DFT results

AuNb$_{3}$ in Pm$\bar{3}$n, -3.6% (001) biaxial strain by DFT-r2SCAN => volume 17 Å³/atom; vs measured: unstrained AuNb3 (Pm-3n): volume = 17.56 Å³/atom (diffraction)
Ca$_{4}$NaO$_{12}$Ta$_{3}$ in Im$\bar{3}$m by MACE-MPA-0 (machine-learned potential) => lowest optical phonon at the zone centre (negative if imaginary) -228.1 cm⁻¹
CuSO4 in I-4 by rMS-RPBEl (remark: doubtful: it relaxed to a cell whose proportions differ from the given one's by over 8%) => energy of formation -0.9 eV/atom; vs measured: CuSO4 (Pnma): formation enthalpy = -184 kcal/mol (298 K, anhydrous crystalline)
Hg$_{3}$MgSTe$_{3}$ in Amm2 by DFT-HSE06 => theoretical band gap 0.3 eV
Bi$_{2}$N$_{2}$OSTh$_{4}$ in C222, +0.5% (100) biaxial strain by DFT-HSE06 => theoretical smallest direct gap 0.640 eV, energy relative to the unstrained cell 0.557 meV/atom, mean in-plane stress, positive in tension 0.846 GPa
Ga$_{5}$HfIr in P4/mmm by r2SCAN+D3(BJ)+SOC => volume 17 Å³/atom
Ga2BPAs2 in Imm2 by DFT-HSE06 => longest distance from B to its first shell of neighbours 2.126 Å
CuIrMoW in Pmm2, uniaxial strain ∥ [010]: -1% by DFT-PBEsol => theoretical band gap 0.0 eV
H$_{6}$LaNaRu in F$\bar{4}$3m by DD-RSH-CAM => theoretical smallest direct gap 4.787 eV
CoIrSc$_{4}$ in P4/mmm by optPBE-vdW (remark: doubtful) => density of states within about 0.2 eV of the Fermi level 0.881 states/eV per atom
AsSbSiZn in I2$_{1}$2$_{1}$2$_{1}$ by DFT-PBEsol => bulk modulus 64 GPa
Ag$_{3}$CuHg$_{2}$S$_{8}$Si$_{2}$ in P1, at 0.5 gigapascals by DFT-PBEsol => volume 21 Å³/atom
galena (PbS), +1% (110) biaxial strain by AM05 => lowest optical phonon at the zone centre (negative if imaginary) 33.28 cm⁻¹
MoPt in Pmma, +3% (001) biaxial strain by PET-MAD-S 1.6 (machine-learned potential) => volume 16 Å³/atom
Cs2AuBi in Cmcm, -3% biaxial strain in the (100) plane by DFT-r2SCAN => mean electron mass 0.58 m_e
CdO in P6$_{3}$mc, at 8 gigapascals by DFT-HSE06 => theoretical band gap 1.0 eV; vs measured: CdO (Fm-3m) at ambient pressure: optical gap = 2.5 eV
AgPd$_{7}$ in Fm$\bar{3}$m by LAK => theoretical band gap 0.0 eV
KO$_{2}$Sm in R$\bar{3}$m, +2.25% [11$\bar{2}$0] uniaxial strain, lateral dimensions fixed by DFT-PBEsol => theoretical band gap 0.0 eV
Mo$_{13}$TaW$_{2}$ in P4/mmm by DFT-r2SCAN => density 11.81 g/cm³, mean distance to the nearest neighbour 2.730 Å, lattice constant a 6.321 Å, lattice constant c 6.321 Å, mean distance from the W site to its 8 nearest neighbours 2.733 Å
Al$_{4}$As$_{3}$Sb in Amm2 by DFT-PBEsol => longitudinal speed of sound in a polycrystal 5.435 km/s, transverse speed of sound in a polycrystal 3.051 km/s, elastic Debye temperature 348.2 K
WMn2AlB4 in Pmmm by DFT-r2SCAN (remark: doubtful) => orbital moment of the most magnetic element 0.005 μB
BGa$_{3}$N$_{3}$P in Cm, at 9 gigapascals by v2-sregTM => density of states within about 0.2 eV of the Fermi level 0.024 states/eV per atom
Au$_{8}$In in I4/mmm, uniaxial strain ∥ [110]: -1.5% by DFT-r2SCAN => volume 18 Å³/atom
BeCN$_{2}$ in I$\bar{4}$2d by BEEF-vdW => shear modulus (Hill average) 51.09 GPa, Young's modulus (Hill average) 131.3 GPa, elastic constant C11 124.6 GPa, elastic constant C12 37.50 GPa, elastic constant C13 99.52 GPa
AlAs$_{6}$In$_{5}$ in Pm by PET-MAD-S 1.6 (machine-learned potential) (remark: without LO-TO splitting) => top optical phonon 339 cm-1
Ge$_{4}$Se$_{3}$Te in Pm by DD-r2SCANH => theoretical band gap 1.0 eV
C$_{10}$H$_{8}$Cl$_{2}$AuI$_{2}$N$_{2}$ in P$\bar{1}$ by rVV10 (remark: doubtful: a missing or small moment may come from starting with too little spin, or none) => density of states within about 0.4 eV of the Fermi level 0.110 states/eV per atom
NbSe$_{5}$Te$_{3}$W$_{3}$ in P3m1 by r2SCAN+SOC => density of states within about 0.4 eV of the Fermi level 0.251 states/eV per atom
Te$_{8}$VW$_{3}$ in P$\bar{6}$m2 by rev-vdW-DF2 => density 8.715 g/cm³, mean distance to the nearest neighbour 2.728 Å, lattice constant a 3.553 Å, lattice constant c 28.29 Å, mean distance from the Te site to its 3 nearest neighbours 2.728 Å
CrHf$_{4}$Ti in Amm2 by DFT-r2SCAN => energy of formation 0.2 eV/atom
BaLa2FeS5 in I4/mcm, spins ferromagnetic by DFT-r2SCAN => volume 24 Å³/atom
SiTa$_{8}$ in I4/mmm by mBEEF => energy of formation -0.1 eV/atom